Simulation summary

Q: What does rVV10 give for NiPS3 (nickel hexathiohypodiphosphate) (C2/m) (+1.5% (001) biaxial strain, out-of-plane dimension fixed)?
A: The largest local magnetic moment (spin contribution) is 1.194 μ_B, the ΔE vs. the undeformed cell is 4.520 meV atom⁻¹ and the mean in-plane normal stress in the tension-positive convention is 2.474 GPa.
In the lab, unstrained NiPS3 (monoclinic layered honeycomb, C2/m) shows an ordered moment of 1.05 μB (for Ni, quoted from earlier experiment).

Q: What does TPSS give for NiKPS4 (P42/mnm) (under biaxial strain of +2% in the (001) plane) (remark: doubtful)?
A: The hole conductivity effective mass (directional harmonic mean) is 4.697 m0.

Task: estimate the DFT (PBE) result for InTlHg4Sr2 (R-3m) (-2.4% uniaxial strain parallel to [0001]).
Answer: near-Fermi-level density of states (DOS, window half-width ≈ 0.2 eV) 0.521 states/eV per atom, ΔE vs. the undeformed cell 1.504 meV atom⁻¹ and uniaxial stress σ (positive in tension) -0.829 GPa

Q: What does DFT (PBE) give for OsK2Cl3Br3 (Fmm2)?
A: The net magnetization is 0.22 Bohr magnetons per atom.

Task: estimate the rVV10 result for NbSTe (P-6m2) (on the lattice of TiSTe).
Answer: near-Fermi-level density of states (DOS, window half-width ≈ 0.2 eV) 1.191 states/eV per atom

Task: estimate the DFT (PBEsol) result for HfZr (P-6m2).
Answer: near-Fermi-level density of states (DOS, window half-width ≈ 0.2 eV) 0.927 states/eV per atom and average v_F 3.255 10⁵ m/s

Task: estimate the SevenNet-0 (machine-learned potential) result for Al2YScO6 (R3).
Answer: lowest Γ-point phonon frequency excluding acoustic modes (imaginary reported as negative) 146.9 cm^-1

Task: estimate the DFT (PBEsol) result for Mg2SiO4 (P-3m1) (-3% biaxial strain in the (10-10) plane).
Answer: computed band gap E_g 4.93 eV
Experimentally, unstrained Mg2SiO4 (forsterite, Pnma) has a band gap of 8.8 eV (298 K, approximate value).